Relaxed structures from a DFT study of interstitial Ni in ZnS (F-43m)

They can include metastable forms and reference structures, such as a clean host or a free molecule. Learned potentials proposed many of the starting structures, and made any amorphous part.

A periodic cell (NiS64Zn64), relaxed in r2SCAN:
129
Lattice="-10.7802 0 10.7802 0 10.7802 10.7802 -10.7802 10.7802 0" pbc="T T T"
Zn -0.012 0.019 0.011
Zn -5.363 5.368 0.005
Zn -8.092 8.098 0.011
Zn -8.086 5.394 2.692
Zn -10.782 8.088 2.693
Zn -8.088 10.784 2.695
S -4.038 4.036 4.039
S -6.735 6.734 4.042
S -9.433 9.43 4.042
S -12.128 12.127 4.04
Zn -5.359 0.007 5.359
Zn -8.086 2.694 5.393
Zn -10.777 5.388 5.388
Zn -5.387 5.389 5.387
Zn -13.456 8.079 5.383
Zn -8.084 8.086 5.388
Zn -10.78 10.781 5.387
Zn -13.474 13.476 5.393
Zn -8.078 13.46 5.384
S -6.735 4.04 6.736
S -9.431 6.734 6.736
S -4.041 6.734 6.736
S -12.124 9.43 6.736
S -6.735 9.43 6.736
S -14.822 12.124 6.737
S -9.432 12.123 6.736
S -12.124 14.823 6.736
Zn -8.093 0.017 8.091
Zn -10.782 2.696 8.087
Zn -5.393 2.694 8.086
Zn -13.458 5.386 8.08
Zn -8.084 5.389 8.084
Zn -2.692 5.394 8.086
Zn -16.086 8.084 8.073
Zn -10.779 8.084 8.083
Zn -5.388 8.086 8.085
Zn -0.012 8.098 8.091
Zn -13.468 10.785 8.081
Zn -8.083 10.78 8.083
Zn -2.695 10.783 8.088
Zn -10.782 13.472 8.081
Zn -5.384 13.461 8.079
Zn -8.079 16.085 8.078
S -9.432 4.04 9.433
S -12.124 6.735 9.434
S -6.735 6.734 9.432
S -14.808 9.44 9.437
S -9.43 9.428 9.431
S -4.041 9.43 9.434
S -17.517 12.131 9.44
S -12.125 12.126 9.434
S -6.735 12.124 9.433
S -14.82 14.819 9.429
S -9.44 14.809 9.44
S -12.131 17.518 9.438
Zn -13.48 2.702 10.777
Zn -8.087 2.695 10.782
Zn -10.78 5.389 10.78
Zn -5.388 5.388 10.777
Zn -13.472 8.084 10.782
Zn -8.083 8.084 10.779
Zn -2.692 8.088 10.781
Zn -16.175 10.781 10.781
Zn -10.778 10.779 10.778
Zn -5.387 10.781 10.78
Zn -13.476 13.476 10.78
Zn -8.081 13.472 10.783
Zn -10.782 16.178 10.782
S -12.128 4.038 12.129
S -14.822 6.735 12.128
S -9.432 6.734 12.126
S -17.518 9.44 12.136
S -12.126 9.431 12.127
S -6.734 9.43 12.126
S -20.215 12.133 12.135
S -14.82 12.123 12.126
S -9.433 12.126 12.126
S -4.039 12.127 12.129
S -17.512 14.814 12.12
S -12.125 14.819 12.126
S -6.735 14.822 12.126
S -14.815 17.51 12.118
S -9.438 17.518 12.133
S -12.13 20.217 12.131
Zn -10.776 2.702 13.48
Zn -13.474 5.393 13.475
Zn -8.079 5.386 13.458
Zn -16.173 8.088 13.473
Zn -10.783 8.083 13.471
Zn -5.383 8.077 13.457
Zn -13.475 10.78 13.476
Zn -8.081 10.785 13.469
Zn -16.168 13.475 13.474
Zn -10.78 13.476 13.476
Zn -5.392 13.476 13.474
Zn -13.473 16.169 13.474
Zn -13.479 21.558 13.479
S -12.127 6.735 14.823
S -14.821 9.427 14.822
S -9.437 9.439 14.807
S -17.512 12.118 14.817
S -12.124 12.123 14.822
S -6.736 12.124 14.823
S -20.193 14.819 14.821
S -14.819 14.818 14.821
S -9.428 14.819 14.822
S -17.504 17.503 14.791
S -12.118 17.51 14.816
S -14.818 20.19 14.819
Zn -10.784 5.369 16.143
Zn -8.073 8.085 16.088
Zn -13.473 8.088 16.173
Zn -16.168 10.779 16.168
Zn -10.78 10.781 16.174
Zn -13.473 13.474 16.168
Zn -16.173 16.178 16.173
S -12.135 9.441 17.518
S -14.816 12.119 17.514
S -9.441 12.133 17.518
S -17.501 14.79 17.501
S -12.12 14.815 17.514
S -20.262 17.522 17.513
S -14.788 17.503 17.503
S -17.517 20.263 17.516
Ni -18.456 18.443 18.464
S -12.134 12.133 20.216
S -14.82 14.818 20.195
S -20.23 20.233 20.23
S -17.513 17.52 20.266

A periodic cell (NiS64Zn64, charge +1, atomic moments summing to 0.9 μB), relaxed in r2SCAN:
129
Lattice="-10.7802 0 10.7802 0 10.7802 10.7802 -10.7802 10.7802 0" pbc="T T T"
Zn -0.021 0.022 0.024
Zn -2.693 2.69 0.011
Zn -5.318 5.337 0.044
Zn -8.115 8.113 0.076
Zn -2.694 0.008 2.695
Zn -5.383 2.696 2.696
Zn -0.01 2.691 2.694
Zn -8.082 5.39 2.704
Zn -2.696 5.38 2.697
Zn -10.787 8.094 2.705
Zn -5.39 8.084 2.705
Zn -8.094 10.784 2.703
S -4.046 4.043 4.048
S -6.737 6.735 4.043
S -9.433 9.43 4.047
S -12.128 12.124 4.05
Zn -5.325 0.041 5.321
Zn -0.039 5.34 5.314
Zn -8.081 2.703 5.393
Zn -2.695 2.697 5.384
Zn -10.772 5.389 5.393
Zn -5.393 5.393 5.395
Zn -13.442 8.086 5.376
Zn -8.085 8.085 5.394
Zn -2.703 8.084 5.393
Zn -10.779 10.778 5.391
Zn -5.39 10.774 5.392
Zn -8.087 13.442 5.376
S -6.737 4.04 6.74
S -9.432 6.736 6.74
S -4.04 6.735 6.74
S -12.126 9.43 6.74
S -6.737 9.43 6.739
S -14.82 12.12 6.741
S -9.432 12.123 6.74
S -12.118 14.826 6.735
Zn -8.115 0.072 8.119
Zn -10.784 2.702 8.093
Zn -5.39 2.702 8.082
Zn -13.444 5.379 8.088
Zn -8.085 5.393 8.087
Zn -2.702 5.39 8.084
Zn -16.007 8.11 8.06
Zn -10.774 8.086 8.085
Zn -5.393 8.085 8.087
Zn -0.072 8.112 8.117
Zn -13.456 10.787 8.082
Zn -8.085 10.774 8.086
Zn -2.701 10.783 8.095
Zn -5.375 13.442 8.089
Zn -10.788 13.457 8.078
Zn -8.093 15.999 8.075
S -9.432 4.042 9.434
S -12.123 6.735 9.434
S -6.738 6.736 9.435
S -9.432 9.43 9.434
S -4.045 9.43 9.435
S -17.511 12.137 9.446
S -12.126 12.125 9.435
S -6.738 12.122 9.434
S -14.82 14.816 9.429
S -12.141 17.51 9.448
S -14.801 9.447 9.455
S -9.45 14.793 9.453
Zn -8.092 2.703 10.786
Zn -10.777 5.388 10.779
Zn -5.391 5.389 10.773
Zn -13.45 8.08 10.788
Zn -8.084 8.085 10.777
Zn -2.703 8.094 10.788
Zn -16.173 10.794 10.795
Zn -10.776 10.777 10.778
Zn -5.39 10.778 10.78
Zn -13.475 13.477 10.78
Zn -8.077 13.455 10.79
Zn -10.791 16.173 10.794
S -12.127 4.045 12.128
S -14.814 6.742 12.13
S -9.431 6.735 12.126
S -17.512 9.442 12.141
S -12.125 9.434 12.129
S -6.737 9.43 12.129
S -20.214 12.132 12.135
S -14.82 12.13 12.131
S -9.433 12.124 12.129
S -4.048 12.123 12.13
S -17.512 14.816 12.123
S -12.13 14.82 12.132
S -6.735 14.823 12.124
S -14.818 17.507 12.12
S -9.445 17.51 12.144
S -12.133 20.215 12.135
Zn -8.085 5.379 13.446
Zn -5.374 8.085 13.445
Zn -10.783 8.081 13.455
Zn -13.475 10.782 13.477
Zn -8.081 10.786 13.458
Zn -16.17 13.477 13.478
Zn -10.779 13.476 13.477
Zn -13.476 16.171 13.478
S -12.128 6.743 14.815
S -14.819 9.43 14.821
S -9.449 9.446 14.807
S -17.512 12.118 14.817
S -12.128 12.129 14.823
S -6.741 12.123 14.82
S -20.198 14.813 14.814
S -14.825 14.824 14.827
S -9.427 14.817 14.823
S -17.497 17.499 14.793
S -12.118 17.507 14.821
S -14.814 20.193 14.816
Zn -8.066 8.099 16.017
Zn -10.791 10.792 16.176
Zn -13.476 13.477 16.171
Zn -16.168 16.165 16.17
S -12.138 9.441 17.514
S -14.815 12.118 17.514
S -9.442 12.136 17.514
S -17.497 14.778 17.499
S -12.121 14.816 17.515
S -20.258 17.522 17.532
S -14.788 17.499 17.498
S -17.525 20.254 17.527
Ni -18.507 18.481 18.528
S -12.131 12.131 20.217
S -14.812 14.814 20.202
S -20.224 20.224 20.226
S -17.529 17.52 20.263

A periodic cell (NiS27Zn27, charge +2, atomic moments summing to 1.8 μB), relaxed in r2SCAN with forces of up to 0.11 eV/Å left:
55
Lattice="-8.0852 0 8.0852 0 8.0852 8.0852 -8.0852 8.0852 0" pbc="T T T"
Zn -5.414 5.417 0.006
Zn -8.086 8.085 0.003
Zn -2.667 0.011 2.67
Zn -5.382 2.702 2.708
Zn -8.076 5.416 2.674
Zn -2.703 5.386 2.706
Zn -5.411 8.085 2.675
S -4.04 4.035 4.044
S -6.729 6.727 4.043
S -9.435 9.435 4.042
Zn -8.087 8.085 5.341
Zn -5.412 0.009 5.415
Zn -8.085 2.68 5.412
Zn -2.704 2.703 5.383
Zn -5.381 5.383 5.382
Zn -0.003 5.42 5.421
Zn -2.672 8.087 5.415
Zn -10.652 5.522 5.517
Zn -5.532 10.644 5.532
S -6.729 4.034 6.734
S -4.04 6.727 6.734
S -12.13 9.434 6.737
S -9.438 12.122 6.734
S -9.37 6.79 6.804
S -6.802 9.356 6.807
Zn -10.757 2.678 8.086
Zn -5.411 2.679 8.087
Zn -8.088 5.335 8.085
Zn -2.668 5.42 8.08
Zn -10.831 8.086 8.087
Zn -5.338 8.086 8.089
Zn -8.084 10.828 8.088
S -9.439 4.033 9.445
S -12.131 6.725 9.442
S -6.808 6.795 9.366
S -14.823 9.423 9.43
S -9.373 9.366 9.374
S -4.037 9.435 9.44
S -6.727 12.123 9.442
S -9.429 14.819 9.437
S -12.125 12.124 9.513
Zn -5.522 5.531 10.646
Zn -10.648 10.656 10.652
Zn -8.083 2.674 10.757
Zn -8.087 8.089 10.831
S -9.434 6.726 12.135
S -6.733 9.432 12.136
S -12.129 9.504 12.134
S -14.743 12.12 12.133
Ni -12.15 12.12 12.131
S -9.507 12.123 12.128
S -12.127 14.737 12.127
S -12.132 12.117 14.747
S -9.425 9.424 14.829
S -14.821 14.825 14.828

A periodic cell (NiS27Zn27, charge +2, atomic moments summing to 1.8 μB), relaxed in r2SCAN with forces of up to 0.27 eV/Å left:
55
Lattice="-8.0852 0 8.0852 0 8.0852 8.0852 -8.0852 8.0852 0" pbc="T T T"
Zn -5.393 5.404 0.036
Zn -8.064 8.086 0.036
Zn -5.427 2.702 2.744
Zn -10.739 8.036 2.773
Zn -8.034 10.773 2.755
S -3.949 3.958 4.026
S -6.724 6.722 4.132
S -9.436 9.451 4.067
Zn -5.252 5.272 5.221
Zn -8.098 2.712 5.403
Zn -13.48 8.081 5.449
Zn -8.157 8.145 5.367
Zn -8.077 13.48 5.438
Zn -10.748 10.759 5.479
S -6.714 4.139 6.795
S -9.398 6.723 6.783
S -4.115 6.722 6.783
S -12.126 9.428 6.782
S -6.712 9.352 6.8
S -9.42 12.126 6.786
Ni -6.545 6.629 6.918
Zn -10.768 2.705 8.083
Zn -10.798 8.104 8.149
Zn -13.443 10.785 8.146
Zn -8.098 10.785 8.148
Zn -8.274 5.286 8.238
Zn -10.768 13.447 8.159
Zn -5.241 8.289 8.287
S -6.721 6.725 9.387
S -9.477 3.967 9.541
S -12.121 6.724 9.481
S -14.814 9.436 9.469
S -9.434 9.426 9.474
S -12.119 12.118 9.489
S -6.727 12.118 9.468
S -9.419 14.82 9.467
S -3.933 9.502 9.578
Zn -10.764 5.427 10.818
Zn -13.455 8.106 10.801
Zn -8.121 8.125 10.84
Zn -10.768 10.782 10.831
Zn -13.448 13.46 10.831
Zn -8.097 13.454 10.801
S -9.429 6.738 12.181
S -12.13 9.431 12.161
S -6.734 9.424 12.178
S -14.81 12.128 12.18
S -9.428 12.135 12.171
S -12.133 14.823 12.178
Zn -10.764 8.14 13.486
Zn -13.449 10.791 13.505
Zn -10.8 13.458 13.498
S -9.409 9.432 14.866
S -12.13 12.125 14.876
S -14.823 14.812 14.863

A periodic cell (NiS27Zn27, charge +2, atomic moments summing to 1.8 μB), relaxed in r2SCAN with forces of up to 0.19 eV/Å left:
55
Lattice="-8.0852 0 8.0852 0 8.0852 8.0852 -8.0852 8.0852 0" pbc="T T T"
Zn -8.141 8.077 0.08
Ni -4.149 4.123 1.372
Zn -8.117 10.733 2.747
Zn -8.125 5.39 2.751
Zn -5.457 8.072 2.758
S -4.081 4.011 3.985
S -6.778 6.71 4.079
S -9.467 9.391 4.071
Zn -8.13 2.709 5.43
Zn -10.79 5.385 5.417
Zn -5.446 5.384 5.419
Zn -8.12 8.063 5.423
Zn -2.791 8.074 5.436
Zn -10.793 10.732 5.418
Zn -5.451 10.735 5.425
Zn -8.137 13.402 5.408
S -6.765 4.01 6.769
S -9.462 6.704 6.769
S -4.075 6.683 6.769
S -12.167 9.4 6.765
S -6.769 9.391 6.773
S -9.473 12.094 6.769
Zn -2.635 10.636 8.026
Zn -8.111 5.38 8.094
Zn -5.442 8.031 8.091
Zn -10.78 8.079 8.081
Zn -8.125 10.731 8.085
Zn -13.504 10.761 8.117
Zn -10.825 13.434 8.126
S -9.54 4.013 9.468
S -12.169 6.632 9.456
S -6.773 6.693 9.465
S -14.853 9.405 9.465
S -9.47 9.409 9.468
S -4.081 9.429 9.465
S -12.169 12.091 9.465
S -6.688 12.101 9.46
S -9.466 14.774 9.461
Zn -8.128 8.052 10.765
Zn -10.822 10.768 10.805
Zn -13.504 13.443 10.805
Zn -10.79 16.119 10.831
Zn -10.672 5.492 10.938
Zn -5.529 10.592 10.914
S -9.423 6.777 12.229
S -12.167 9.413 12.154
S -6.84 9.353 12.202
S -14.855 12.093 12.158
S -9.469 12.095 12.155
S -12.163 14.78 12.164
Zn -13.476 16.159 13.485
S -9.435 9.36 14.813
S -14.954 14.879 14.768
S -12.177 12.11 14.945
Zn -13.674 13.622 16.034

A periodic cell (NiS64Zn64, charge +1, atomic moments summing to 0.9 μB), relaxed in r2SCAN:
129
Lattice="-10.7802 0 10.7802 0 10.7802 10.7802 -10.7802 10.7802 0" pbc="T T T"
Zn -2.69 0.007 2.692
Zn -5.39 2.699 2.691
Zn -8.083 5.394 2.689
Zn -2.707 5.395 2.691
Zn -10.778 8.086 2.691
Zn -8.077 10.765 2.694
S -4.036 4.042 4.036
S -6.732 6.74 4.036
S -9.434 9.437 4.037
S -12.122 12.135 4.037
Zn -5.387 0.008 5.386
Zn -2.692 2.697 5.386
Zn -5.381 5.396 5.374
Zn -13.471 8.091 5.384
Zn -8.079 8.096 5.372
Zn -10.779 10.787 5.385
Zn -8.078 13.478 5.4
Zn -10.776 16.174 5.402
S -6.723 4.04 6.721
S -4.035 6.735 6.729
S -9.437 6.757 6.717
S -12.128 9.44 6.731
S -6.739 9.44 6.729
S -14.82 12.13 6.735
S -9.432 12.134 6.73
S -12.123 14.823 6.73
Zn -8.062 5.422 8.003
Zn -5.357 8.123 8.049
Zn -5.382 2.701 8.076
Zn -2.68 5.396 8.075
Zn -16.169 8.088 8.083
Zn -10.779 8.103 8.069
Zn -13.472 10.787 8.082
Zn -8.081 10.798 8.074
Zn -10.778 13.48 8.084
S -9.429 4.049 9.377
S -12.139 6.756 9.41
S -6.726 6.752 9.42
S -14.819 9.437 9.427
S -9.435 9.449 9.415
S -4.035 9.44 9.433
S -17.503 12.117 9.418
S -12.126 12.131 9.431
S -6.733 12.133 9.426
S -14.806 14.821 9.417
S -9.43 14.823 9.429
S -12.121 17.521 9.427
Zn -10.897 5.405 10.775
Zn -18.863 8.084 10.777
Zn -13.485 8.094 10.776
Zn -2.679 8.096 10.773
Zn -8.061 8.164 10.754
Zn -16.164 10.773 10.778
Zn -10.775 10.795 10.776
Zn -5.381 10.798 10.773
Zn -18.871 13.349 10.784
Zn -13.464 13.48 10.779
Zn -8.082 13.48 10.776
Zn -2.706 13.478 10.772
Zn -16.087 16.204 10.755
Zn -10.776 16.174 10.776
Zn -10.78 21.546 10.772
Ni -8.299 5.105 11.011
S -12.136 4.036 12.131
S -14.82 6.74 12.12
S -9.418 6.767 12.111
S -17.511 9.432 12.122
S -12.122 9.433 12.115
S -6.721 9.449 12.128
S -20.224 12.108 12.14
S -14.816 12.126 12.12
S -9.43 12.131 12.124
S -4.036 12.133 12.126
S -17.454 14.827 12.126
S -12.123 14.824 12.125
S -6.735 14.824 12.124
S -14.804 17.539 12.132
S -9.431 17.52 12.125
S -12.122 20.218 12.126
Zn -10.78 2.699 13.474
Zn -16.166 8.088 13.472
Zn -10.844 8.138 13.536
Zn -5.375 8.105 13.473
Zn -13.47 10.782 13.474
Zn -8.084 10.794 13.469
Zn -16.111 13.419 13.539
Zn -10.778 13.478 13.472
Zn -13.462 16.174 13.47
Zn -18.862 16.188 13.592
S -12.128 6.726 14.826
S -14.816 9.435 14.816
S -9.422 9.432 14.817
S -17.522 12.122 14.826
S -12.123 12.127 14.818
S -6.738 12.129 14.819
S -20.216 14.815 14.829
S -14.812 14.833 14.825
S -9.43 14.824 14.817
S -17.495 17.536 14.833
S -12.126 17.519 14.82
S -14.817 20.222 14.822
Zn -13.475 8.092 16.169
Zn -16.161 10.78 16.17
Zn -10.779 10.783 16.165
Zn -13.47 13.473 16.165
Zn -8.085 13.481 16.157
Zn -16.161 16.174 16.181
Zn -10.776 16.174 16.155
Zn -18.862 18.874 16.179
S -12.12 9.434 17.511
S -14.816 12.13 17.512
S -9.425 12.129 17.513
S -17.512 14.827 17.515
S -12.13 14.832 17.507
S -20.207 17.522 17.514
S -14.818 17.526 17.513
S -17.512 20.218 17.514
Zn -10.843 13.423 18.809
Zn -10.777 8.088 18.861
Zn -13.474 10.779 18.857
Zn -8.084 10.774 18.858
Zn -16.166 13.478 18.861
Zn -18.864 16.173 18.866
Zn -13.486 16.174 18.854
S -12.13 12.122 20.217
S -14.819 14.827 20.207
S -17.514 17.52 20.208
S -20.207 20.213 20.207
Zn -16.172 16.173 21.557

A periodic cell (NiS64Zn64, charge +1, atomic moments summing to 1 μB), relaxed in r2SCAN:
129
Lattice="-10.7802 0 10.7802 0 10.7802 10.7802 -10.7802 10.7802 0" pbc="T T T"
Zn -0.049 0.066 0.05
Zn -2.697 2.694 0.008
Zn -5.343 5.337 0.051
Zn -8.079 8.087 0.093
Zn -2.694 0.001 2.694
Zn -5.384 2.695 2.694
Zn -0.009 2.694 2.697
Zn -8.083 5.39 2.705
Zn -2.696 5.385 2.696
Zn -10.781 8.09 2.706
Zn -5.385 8.08 2.707
Zn -8.086 10.782 2.707
S -4.042 4.038 4.043
S -6.738 6.735 4.042
S -9.432 9.434 4.041
S -12.131 12.122 4.042
Zn -5.34 0.066 5.339
Zn -0.05 5.335 5.34
Zn -8.083 2.715 5.383
Zn -2.694 2.695 5.384
Zn -10.782 5.397 5.391
Zn -5.389 5.391 5.389
Zn -13.467 8.092 5.39
Zn -8.086 8.086 5.392
Zn -2.707 8.08 5.386
Zn -10.781 10.781 5.39
Zn -5.393 10.779 5.393
Zn -8.089 13.464 5.387
S -6.737 4.043 6.737
S -9.434 6.737 6.738
S -4.042 6.735 6.738
S -12.129 9.434 6.738
S -6.738 9.432 6.739
S -14.82 12.129 6.746
S -9.435 12.128 6.737
S -12.132 14.817 6.745
Zn -8.085 0.12 8.084
Zn -10.787 2.715 8.087
Zn -5.384 2.715 8.082
Zn -13.47 5.393 8.088
Zn -8.086 5.394 8.086
Zn -2.704 5.391 8.083
Zn -16.083 8.09 8.093
Zn -10.78 8.086 8.086
Zn -5.392 8.086 8.086
Zn -0.09 8.088 8.078
Zn -13.465 10.781 8.085
Zn -8.086 10.78 8.086
Zn -2.707 10.782 8.086
Zn -10.784 13.463 8.084
Zn -5.387 13.464 8.09
Zn -8.088 16.065 8.088
S -9.434 4.041 9.434
S -12.13 6.734 9.434
S -6.738 6.737 9.434
S -14.819 9.443 9.447
S -9.433 9.431 9.433
S -4.04 9.434 9.433
S -17.505 12.143 9.445
S -12.128 12.123 9.432
S -6.737 12.128 9.435
S -14.822 14.828 9.434
S -9.444 14.809 9.445
S -12.131 17.511 9.441
Zn -8.087 2.715 10.786
Zn -10.782 5.39 10.782
Zn -5.391 5.396 10.781
Zn -13.466 8.082 10.783
Zn -8.086 8.086 10.78
Zn -2.705 8.09 10.78
Zn -16.162 10.792 10.792
Zn -10.779 10.777 10.778
Zn -5.389 10.781 10.78
Zn -13.474 13.477 10.777
Zn -8.084 13.463 10.784
Zn -10.787 16.165 10.786
S -12.129 4.039 12.129
S -14.82 6.739 12.13
S -9.435 6.734 12.13
S -17.504 9.441 12.138
S -12.129 9.429 12.127
S -6.737 9.435 12.129
S -20.205 12.13 12.13
S -14.819 12.134 12.133
S -9.433 12.124 12.128
S -4.041 12.123 12.131
S -17.52 14.828 12.13
S -12.131 14.823 12.131
S -6.745 14.816 12.133
S -14.822 17.524 12.129
S -9.442 17.51 12.133
S -12.12 20.209 12.121
Zn -8.088 5.393 13.468
Zn -10.784 8.083 13.464
Zn -5.39 8.091 13.466
Zn -13.476 10.778 13.475
Zn -8.085 10.782 13.463
Zn -16.175 13.478 13.478
Zn -10.777 13.477 13.474
Zn -13.477 16.176 13.477
S -12.129 6.74 14.82
S -14.823 9.431 14.824
S -9.448 9.444 14.816
S -17.52 12.125 14.824
S -12.133 12.134 14.82
S -6.746 12.13 14.819
S -20.208 14.816 14.817
S -14.822 14.822 14.823
S -9.434 14.828 14.822
S -17.509 17.513 14.82
S -12.13 17.524 14.823
S -14.828 20.211 14.827
Zn -8.093 8.092 16.079
Zn -10.792 10.793 16.161
Zn -13.478 13.478 16.175
Zn -16.167 16.165 16.168
S -12.137 9.441 17.504
S -14.824 12.125 17.52
S -9.445 12.145 17.504
S -17.509 14.808 17.51
S -12.131 14.829 17.52
S -20.222 17.494 17.507
S -14.82 17.513 17.509
S -17.519 20.222 17.518
Ni -18.866 18.858 18.857
S -12.13 12.13 20.206
S -14.818 14.817 20.21
S -17.509 17.496 20.224
S -20.205 20.214 20.209

A periodic cell (NiS64Zn64, charge +1, atomic moments summing to 0.9 μB), relaxed in r2SCAN:
129
Lattice="-10.7802 0 10.7802 0 10.7802 10.7802 -10.7802 10.7802 0" pbc="T T T"
Zn -0.005 0.002 0.003
Zn -5.394 2.696 2.707
Zn -8.092 5.399 2.711
Zn -2.7 5.394 2.698
Zn -5.393 8.09 2.698
S -4.046 4.044 4.043
S -6.739 6.742 4.047
S -9.429 9.424 4.037
S -12.139 12.137 4.038
Zn -10.845 10.719 5.322
Zn -5.393 0.002 5.391
Zn -8.089 2.698 5.394
Zn -2.712 2.698 5.392
Zn -10.785 5.392 5.393
Zn -5.395 5.39 5.392
Zn -8.093 8.072 5.391
Zn -2.7 8.09 5.39
Zn -5.39 10.781 5.389
S -6.741 4.043 6.74
S -9.438 6.737 6.742
S -4.049 6.742 6.736
S -12.136 9.428 6.745
S -6.727 9.417 6.726
S -14.829 12.128 6.739
S -9.487 12.122 6.726
S -12.148 14.843 6.729
Ni -7.951 13.264 7.935
Zn -8.089 0.005 8.087
Zn -10.78 2.696 8.087
Zn -5.396 2.698 8.087
Zn -13.467 5.396 8.087
Zn -8.088 5.389 8.087
Zn -2.714 5.399 8.089
Zn -16.176 8.1 8.087
Zn -10.785 8.078 8.086
Zn -5.392 8.072 8.092
Zn -8.079 10.671 8.076
Zn -13.489 10.785 8.084
Zn -10.867 13.499 8.093
S -9.437 4.043 9.435
S -12.132 6.74 9.436
S -6.743 6.737 9.437
S -14.825 9.434 9.433
S -9.443 9.424 9.443
S -4.04 9.426 9.429
S -17.521 12.128 9.435
S -12.143 12.124 9.445
S -14.83 14.825 9.437
S -9.436 14.828 9.432
S -12.134 17.522 9.428
S -6.732 12.127 9.481
Zn -13.466 2.697 10.787
Zn -8.089 2.697 10.778
Zn -16.169 5.404 10.791
Zn -10.782 5.392 10.78
Zn -5.395 5.393 10.784
Zn -18.872 8.102 10.787
Zn -13.479 8.09 10.781
Zn -8.087 8.077 10.784
Zn -5.33 10.725 10.838
Zn -16.174 10.784 10.78
Zn -10.788 10.782 10.786
Zn -13.491 13.48 10.786
Zn -10.818 16.209 10.812
Zn -13.475 18.863 10.786
Zn -8.099 13.501 10.865
S -12.132 4.048 12.13
S -14.823 6.744 12.132
S -9.438 6.74 12.13
S -17.52 9.438 12.133
S -12.13 9.434 12.128
S -6.746 9.429 12.133
S -20.219 12.13 12.129
S -14.828 12.127 12.133
S -9.446 12.123 12.141
S -4.04 12.135 12.136
S -17.525 14.824 12.13
S -12.134 14.819 12.131
S -6.731 14.842 12.146
S -14.828 17.519 12.133
S -9.431 17.521 12.131
S -12.134 20.213 12.132
Zn -10.789 2.698 13.463
Zn -8.09 5.396 13.464
Zn -10.783 8.091 13.476
Zn -5.392 8.085 13.479
Zn -18.873 10.783 13.464
Zn -13.478 10.782 13.477
Zn -8.086 10.784 13.485
Zn -2.7 10.778 13.479
Zn -16.176 13.479 13.462
Zn -10.788 13.48 13.488
Zn -13.476 16.176 13.475
Zn -10.789 18.862 13.473
S -12.133 6.744 14.821
S -14.828 9.437 14.826
S -9.434 9.435 14.824
S -17.514 12.119 14.816
S -12.134 12.128 14.826
S -6.741 12.128 14.826
S -20.232 14.837 14.813
S -14.822 14.81 14.821
S -9.438 14.825 14.828
S -17.531 17.517 14.827
S -12.134 17.518 14.828
S -14.827 20.209 14.826
Zn -18.87 13.484 16.064
Zn -16.112 16.224 16.106
Zn -10.794 5.405 16.167
Zn -8.089 8.101 16.174
Zn -10.782 10.785 16.172
Zn -13.465 13.478 16.174
Zn -13.482 18.865 16.171
S -12.135 9.438 17.517
S -14.818 12.119 17.513
S -9.436 12.128 17.52
S -17.532 14.839 17.534
S -12.131 14.823 17.523
S -20.231 17.533 17.513
S -14.831 17.515 17.528
S -17.521 20.215 17.519
Zn -10.79 8.103 18.868
Zn -13.466 10.782 18.871
Zn -16.067 13.484 18.869
Zn -18.883 16.256 18.881
S -12.131 12.129 20.217
S -14.813 14.837 20.23
S -17.515 17.533 20.229
S -20.219 20.217 20.217

A periodic cell (NiS27Zn27, charge +2, net moment 2 μB), relaxed in HSE06:
55
Lattice="-8.0852 0 8.0852 0 8.0852 8.0852 -8.0852 8.0852 0" pbc="T T T"
Zn -0.082 0.084 0.083
Zn -2.635 2.646 0.067
Zn -5.405 5.409 0.176
Zn -2.616 0.084 2.617
Zn -0.069 2.645 2.631
Zn -5.388 2.709 2.713
Zn -8.069 5.39 2.719
Zn -2.715 5.386 2.715
Zn -5.395 8.076 2.719
S -4.048 4.038 4.049
S -6.732 6.728 4.049
S -9.429 9.429 4.067
Zn -5.393 0.16 5.391
Zn -8.072 2.707 5.394
Zn -2.715 2.71 5.391
Zn -10.609 5.411 5.381
Zn -5.392 5.388 5.397
Zn -0.178 5.406 5.401
Zn -8.065 8.072 5.389
Zn -2.717 8.078 5.396
Zn -5.395 10.633 5.392
S -6.738 4.033 6.739
S -4.044 6.731 6.737
S -9.412 6.758 6.763
S -12.11 9.437 6.76
S -6.755 9.42 6.756
S -9.447 12.101 6.757
Zn -5.393 2.709 8.07
Zn -8.067 5.389 8.068
Zn -2.717 5.387 8.068
Zn -10.774 8.093 8.1
Zn -5.388 8.075 8.064
Zn -8.094 10.773 8.098
S -9.432 4.063 9.434
S -6.76 6.761 9.412
S -14.804 9.43 9.44
S -9.433 9.427 9.434
S -4.062 9.425 9.432
S -12.112 12.1 9.424
S -9.435 14.79 9.435
S -12.11 6.754 9.46
S -6.755 12.104 9.453
Zn -5.384 5.407 10.605
Zn -8.099 8.095 10.773
Zn -10.772 10.77 10.774
S -9.459 6.757 12.11
S -12.115 9.422 12.118
S -6.758 9.44 12.109
S -14.819 12.145 12.134
S -9.421 12.102 12.116
S -12.159 14.782 12.157
Ni -13.471 13.434 13.483
S -9.437 9.429 14.81
S -12.121 12.137 14.833
S -14.797 14.781 14.796
